Calculated properties

GdIr6B3 (Pm); DFT-r2SCAN; density: 16.57 g/cm³; energy above competing phases: 145 meV/atom; cohesive energy: 6.89 eV/atom; states at Fermi level: 0.44 per eV per atom
Cs2SrI4 (No. 122); r2SCAN+rVV10; formation energy: -1.8 eV per atom
CaGeI4 (C2/m); r2SCAN+rVV10; formation energy: -1.1 eV per atom
PrAu5Zn (No. 131); DFT-r2SCAN (remark: 4f moments left out); magnetic moment: 0.0 μB per atom
CePd6Bi (No. 123); DFT-r2SCAN; formation energy: -0.5 eV per atom
FeScF6 (No. 225); DFT-HSE06; theoretical least direct gap: 5.72 eV; density: 2.90 g/cm³
MgIr2Sn2 (P-3m1); DFT-r2SCAN; shear modulus: 59 GPa; Young's modulus: 156 GPa
cesium silver bismuth chloride double perovskite (No. 225); DD-r2SCANH with spin-orbit coupling; excess of the least direct gap over the band gap by DD-r2SCANH: 0.50 eV
LiLuO2 (No. 156); DFT-HSE06; volume: 12 Å³ per atom
L12 Ni3Sn; DFT-r2SCAN; formation energy: -0.1 eV per atom; vs experiment: Ni3Sn (P63/mmc): formation enthalpy -97.3 kJ/mol (298 K)
TlSnS2 (R-3m); DFT-r2SCAN; magnetic moment: 0.0 μB per atom
Pd5PtCu2 (No. 129); DFT-r2SCAN; density: 12.50 g/cm³; energy above competing phases: 15 meV/atom; cohesive energy: 4.31 eV/atom; states at Fermi level: 1.18 per eV per atom
CsLaTe4 (No. 125); DFT-PBE; volume: 40 Å³ per atom
cuprous chloride-IV; DFT-r2SCAN; theoretical band gap: 0.8 eV; vs experiment: CuCl (γ): band gap 3.4 eV (direct)
silver(I) telluride (Ag2Te) (No. 19); r2SCAN with spin-orbit coupling; spin splitting at the valence edge in r2SCAN: 29 meV; Rashba coefficient of the valence edge in r2SCAN: 1.20 eV Å; share of the valence edge's spins on one axis in r2SCAN: 69 %; overall share of the valence edge's spins on one axis in r2SCAN: 48 %; spin splitting at the conduction edge in r2SCAN: 14 meV
Na3Co5O8 (No. 166); r2SCAN+U; largest atomic moment: 2.59 μB; magnetisation: 0.00 T; lead of parallel spins over the best other order: -88 meV per magnetic atom
rock-salt CsF (Fm-3m); PBE0; formation energy: -2.7 eV per atom; vs experiment: formation enthalpy -553.4 kJ/mol (298.15 K, evaluated thermochemical data)
HgCoF5 (No. 15); r2SCAN+U; largest atomic moment: 3.09 μB; magnetisation: 0.00 T; lead of parallel spins over the best other order: -60 meV per magnetic atom
VFeCoBe (No. 131); DFT-r2SCAN (remark: the magnetic order is undecided); largest atomic moment: 0.50 μB; magnetisation: 0.00 T; size of the spin polarisation at Fermi level: 0.0 %; lead of parallel spins over the best other order: -1.5 meV per magnetic atom
LiFeRhO4 (No. 74); r2SCAN+U; volume: 10 Å³ per atom
LiYSiSe4 (No. 62); r2SCAN+rVV10; formation energy: -1.3 eV per atom
LiGe2N3 (Imm2); DFT-r2SCAN; magnetic moment: 0.0 μB per atom
SrZr2N2I4 (No. 11); DFT-HSE06; theoretical least direct gap: 2.15 eV
rhombohedral LaAlO3 (R-3c); HSE06, of the electrons alone, at long wavelengths; refractive index: 2.041; birefringence: 0.014; vs experiment: refractive index 2 (at 1240 nm, spectroscopic ellipsometry)
U2SeS (R-3m); DFT-r2SCAN; magnetic moment: 0.0 μB per atom
silver chromite (AgCrO2) (No. 12); DFT-PBEsol; theoretical least direct gap: 1.05 eV; vs experiment: AgCrO2 (R-3m): smallest direct gap 2.9 eV (powder, diffuse reflectance)
GdYAu (No. 62); DFT-r2SCAN; density: 9.16 g/cm³; cohesive energy: 4.51 eV/atom; states at Fermi level: 0.708 per eV per atom
LiFeTiO4 (Imma); DFT-r2SCAN; formation energy: -2.5 eV per atom
Ba3Cd2O4Br2 (No. 139); DFT-HSE06; theoretical band gap: 1.1 eV
ZnAl3TiN5 (P63mc); DFT-r2SCAN; density: 4.19 g/cm³; energy above competing phases: 24 meV/atom; cohesive energy: 5.47 eV/atom
KPrTe4 (No. 125); DFT-PBE (remark: 4f levels left out); theoretical least direct gap: 0.99 eV
Li5Tl3Br12 (No. 1); DFT-HSE06; theoretical least direct gap: 2.47 eV